Simulation summary

formula & space group & functional & remark & result & expt. \\
\hline
TiMoTaC$_3$ & C2/m & hybrid DFT (HSE06) & doubtful: it includes the strain energy of another functional's geometry & formation energy -0.58 eV per atom & - \\
LaLuO3 & Imma & r2SCAN-L & - & computed VBM–CBM gap 3.77 eV & LaLuO3 (Pnma): optical gap = 5.6 eV (at an unstated temperature, on a single crystal) \\